DFT results

formula  space group  case  measured  functional  remark  highest-frequency Γ mode without LO–TO splitting [1/cm]
YP₅  P2₁/m, No. 11  ε_[010] = -1.6%, uniaxial  -  hybrid DFT (HSE06)  without LO-TO splitting  529
Ba₂Sn₃O₈  C2/m, No. 12  -1.5% biaxial strain parallel to (001)  -  SevenNet-l3i5 (machine-learned potential)  without LO-TO splitting  583
hexagonal BN  -  +3% [1-100]/[0001] shear strain  unstrained BN (hexagonal, AA' stacking, P63/mmc): highest zone-centre phonon = 1366 cm⁻¹ (Raman spectroscopy)  GFN1-xTB (tight binding)  doubtful: the differences between the cells may be largely numerical noise or rounding; without LO-TO splitting  1254
MgSi₂O₅  Cmcm, No. 63  -  -  SevenNet-l3i5 (machine-learned potential)  without LO-TO splitting  888
IrRhPt₁₀  I4/mmm, No. 139  under 1.5 GPa pressure  -  DFT (r2SCAN)  without LO-TO splitting  206
CuIn₂AsTe₂  I-4m2, No. 119  -  -  vdW-DF2  without LO-TO splitting  178
Hg₄Se₃Te  Pmm2, No. 25  -  -  PET-OMat-S (machine-learned potential)  without LO-TO splitting  155
Ta₂ZrN₃  P6₃/mmc, No. 194  -  -  DFT-PBEsol  without LO-TO splitting  565
Sc₃Co  P6₃/mmc, No. 194  -  -  DFT (r2SCAN)  without LO-TO splitting  272
half-Heusler ZrRuTe  -  -  -  DFT (r2SCAN)  without LO-TO splitting  211
Rh7Ga  Fm-3m  +1.6% uniaxial strain along [001]  -  GFN1-xTB (tight binding)  without LO-TO splitting  252
Mg3Sb2O8  R-3m  -  -  DFT (r2SCAN)  without LO-TO splitting  768